First-principles data

With DFT-r2SCAN, we obtain for Ca1 Cd1 S3 Sr1 in C2/c (remark: without LO-TO splitting) a highest optical phonon frequency at Γ of 287 1/cm.
Calculations on Au1 Pd1 in Pmmn with PET-OMAD-S (machine-learned potential) (remark: without LO-TO splitting) yield a highest optical phonon frequency at Γ of 194 1/cm.
Calculations on Hg2 Mg1 Se5 Zn2 in I-4m2 with PET-MAD-S 1.6 (machine-learned potential) yield a volume of 26 Å3/atom.
Calculations on V2TiMoS8 in Pmm2 with PBEsol+SOC yield a calculated band gap of 0.0 eV.
Calculations on Au3 Nb1 Te4 in P-43m with PET-MAD-S 1.6+D3(BJ) (machine-learned potential) yield a volume of 29 Å3/atom.
With HSE06+BSE, we obtain for Hg1 Rb1 Te1 Tl1 in F-43m a median ħω of optical transitions of 2.677 eV.
Calculations on BaPtO3 in Cmcm (on the lattice of SrPtO3) with B3LYP yield a calculated band gap of 2.8 eV.
With DFT-HSE06, we obtain for vacancy-ordered double perovskite rubidium hexachloroplatinate a volume of 29 Å3/atom. As measured, it has a volume of 26.81 Å³/atom (diffraction).